DFT results

Crystal & Symmetry & Functional & Result & experiment \\
\hline
ordered Zr₀.₅Ti₀.₅CuGe₂ & #99 & r²SCAN & small-sphere absorption in water over the 400–700 nm range 12 μm²/μm³; small-sphere absorption in water over the 700–1350 nm range 4.2 μm²/μm³ & - \\
YBiO₃ & #161 & GW (G0W0 from r2SCAN) & calculated smallest direct gap 4.93 eV; QP weight at the VBM 0.76; Z_CBM 0.82; bandgap calculated with spin–orbit coupling (SOC) 4.21 eV; calculated min. direct gap (incl. SOC) 4.40 eV & YBiO3 (defective fluorite-type cubic, Fm-3m): smallest direct gap = 3.6 eV (film, spectroscopic ellipsometry and optical transmission) \\
IrGe₄ & #68 & r²SCAN & heat of formation 0.0 eV/atom & - \\
Pb₆LaO₇Cl & #12 & r2SCAN+rVV10 & electron effective mass m_e* at 12° from the (001) normal 1.5 m_e; electron effective mass perpendicular to that direction 0.52 m_e & - \\
LaNiAs₂ & #63 & r²SCAN & g(E_F) 0.45 per eV per atom & - \\
monoclinic Cu2SiS3 & Cc & r²SCAN & 46 component of the elastic stiffness tensor in Voigt notation 12.7 GPa & - \\
CaY2Se4 & Cmcm & r2SCAN+rVV10 & E_above_hull 16 meV atom⁻¹; E_coh 5.32 eV/atom; ρ 4.75 g cm⁻³ & CaY2Se4 (Yb3Se4 type): density = 4.47 g/cm³ (X-ray) \\
C18H14N4O6Zn & P-1 & r2SCAN+rVV10 & main component V_zz of the EFG tensor at Zn -6.25 ×10²¹ V/m²; Zn-site field-gradient asymmetry parameter 0.45; size of the Zn NMR quadrupolar coupling C_Q 18.4 MHz; highest-frequency Zn NQR line 5.34 MHz & - \\